Simulation summary

PET-OMat-S (machine-learned potential) predicts that hexagonal ZnTe (space group P6_3mc, No. 186) has a volume of 29.6 Å³/atom. Experimentally, ZnTe (P63mc) has a volume of 27.59 Å³/atom (diffraction).
DFT (r2SCAN) gives Ag2CuSiS4 (space group I-4) (remark: doubtful) a resistivity from phonons at 300 K (in the basal plane) of 166.4 μΩ cm, a resistivity from phonons at 300 K (along c) of 208.0 μΩ cm, an electron-phonon coupling constant λ of 0.725 and an electrons' mean free path at 300 K of 1.421 nm.
PET-OMAD-S (machine-learned potential) gives Pb4CdSTe4 (space group R-3m, No. 166) (-0.8% biaxial strain in the (0001) plane) a lowest optical phonon at the zone centre (negative if imaginary) of 31.19 cm⁻¹.
sX-LDA predicts that SbSe (space group P-3m1, No. 164) has a calculated band gap of 0.00 eV.